Computed values

At the r2SCAN+D3(BJ) level, GaN (P42/mnm) shows a calculated energy band gap of 2.35 eV. In the lab, GaN (P63mc) shows a band gap of 3.45 eV (298 K, direct).

At the rVV10 level, tantalum pentoxide (Ta2O5) (C2/m) (under biaxial strain of -2% in the (100) plane) shows a calculated energy band gap of 3.30 eV. In the lab, unstrained Ta2O5 (phase not stated) shows a band gap of 4.2 eV (300 K).

At the PBEsol+D3(BJ) level, MgCdIn4O8 (F-43m) shows a calculated energy band gap of 1.46 eV.

According to HSE06, Ba2CoIr3As4 (C222) has a calculated energy band gap of 0.00 eV.

At the HSEsol level, ZrNb4 (C2/m) (on the lattice of TiNb4) shows a calculated energy band gap of 0.00 eV.

According to DD-PBE0, wurtzite aluminum arsenide (remark: doubtful: the k-points may have missed a band edge, or a crossing of bands) has a calculated energy band gap of 2.30 eV. When AlAs (zinc blende, F-43m) is measured, the band gap is 2.2 eV (300 K).

According to PBEsol+D3(BJ), GaAl5N3As3 (P3m1) has a calculated energy band gap of 0.00 eV.

According to HSE06, InAl3P2As2 (Amm2) has a calculated energy band gap of 1.65 eV.

According to HSE06, ordered Sc0.5Al0.5N (P4/mmm) (at 6 GPa) has a calculated energy band gap of 1.77 eV.

At the PBEsol level, Hf2Ge (I4/mcm) shows a calculated energy band gap of 0.00 eV. Measurements on Hf2Ge (I4/mcm) find a band gap of 0 eV (metallic, no gap).

According to PBEsol, wurtzite zinc selenide (P6_3mc) (+2% (11-20) biaxial strain, out-of-plane dimension fixed) has a calculated energy band gap of 1.04 eV. When unstrained ZnSe (wurtzite, P63mc) is measured, the band gap is 2.8 eV (0 K, direct).

According to HSE06, BaAg2SiSe3S (Cm) has a calculated energy band gap of 1.45 eV.

At the HSE06 level, Na4RaP2 (R-3m) shows a calculated energy band gap of 1.34 eV.

At the r2SCAN+D3(BJ) level, ordered AlP0.75As0.25 (Amm2) (-4.5% (010) biaxial strain, out-of-plane dimension fixed) shows a calculated energy band gap of 1.18 eV.

At the B3LYP level, InAlSe3 (R3c) shows a calculated energy band gap of 1.25 eV.

At the evGW0@r2SCAN level, ZrS2 (R-3m) (+3% biaxial strain in the (0001) plane) shows a calculated energy band gap of 1.95 eV. When unstrained ZrS2 (1T octahedral layered, P-3m1) is measured, the band gap is 1.68 eV.

At the HISS+SOC level, Cu2In2STeSe2 (C2) shows a calculated energy band gap of 1.36 eV.

According to DD-RSH-CAM, In2Al2P3As (R3m) (under uniaxial strain of +2% in the [0001] direction, other dimensions fixed) has a calculated energy band gap of 1.54 eV.

At the evGW@r2SCAN level, InAl5N4As2 (R3) shows a calculated energy band gap of 2.14 eV.

At the WC level, CaB2SiS6 (P1) shows a calculated energy band gap of 2.64 eV.

At the r2SCAN+D3(BJ) level, CsH2P (Cm) shows a calculated energy band gap of 1.97 eV.

According to PBEsol, LaYNi8Ge2 (Immm) has a calculated energy band gap of 0.00 eV.

At the PBEsol level, MoPt2Au (P4/mmm) (cell parameters taken from MoPt2Cu) shows a calculated energy band gap of 0.00 eV.

According to optPBE-vdW, MgHfPtZn (F-43m) (at 5 GPa) has a calculated energy band gap of 0.00 eV.

At the HSE06 level, YScIn2N4 (Pmm2) (-3% uniaxial strain along [001], other dimensions held) shows a calculated energy band gap of 2.73 eV.

According to rMS-RPBEl, ZrPt6Al (P4/mmm) has a calculated energy band gap of 0.00 eV.

According to HISS+SOC, CdZn2TeSe2 (Cm) has a calculated energy band gap of 2.06 eV.

According to evGW@r2SCAN, CuAlSTe (Cc) (under biaxial strain of +2% in the (001) plane) has a calculated energy band gap of 2.18 eV.

At the GW (G₀W₀@PBE) level, ScSn2NbO6 (Amm2) shows a calculated energy band gap of 3.72 eV.

At the CAM-B3LYP level, Ca3SiO (Imma) shows a calculated energy band gap of 2.90 eV. When it is measured, the band gap is 0.87 eV (powder, diffuse reflectance).

At the LDA level, AgAuAl2Se4 (I-4) (cell parameters taken from AgAuGa2Se4) shows a calculated energy band gap of 0.46 eV.

At the HSE06 level, In3GaN4 (R-3m) shows a calculated energy band gap of 1.42 eV.